Computed values

HfNi2Si2 [I4/mmm]
functional: HSE06 hybrid DFT
softest optical mode frequency at q = 0 (negative if unstable): 142.4 cm^-1

Y4PdZn [P4/mmm]
functional: OFR2
E_f: -0.4 eV atom⁻¹

CoAg5 [Cmmm]
functional: EAM (force field)
remark: not the ground state
B_0: 116 GPa

ordered Sc0.75Al0.25N [Pm-3m], under biaxial strain of +4.5% in the (001) plane, other dimensions fixed
functional: HSE06 hybrid DFT
calculated band gap: 1.5 eV

Nb5Mo [Cmmm]
functional: DFT (PBEsol)
remark: without LO-TO splitting
highest-frequency Γ mode without LO–TO splitting: 237 cm^-1

Ra2SrHf2O7 [I4/mmm]
functional: r2SCAN meta-GGA
E_f: -3.4 eV atom⁻¹

SrZn2F6 [C2/m]
functional: r2SCAN+D4
cell volume per atom: 15 A^3/atom

LaNi2Al3 [P6/mmm]
functional: MACE-MPA-0 (machine-learned potential)
cell volume per atom: 17 A^3/atom
measured: LaNi2Al3 (Cmcm): volume 17.06 Å³/atom (diffraction)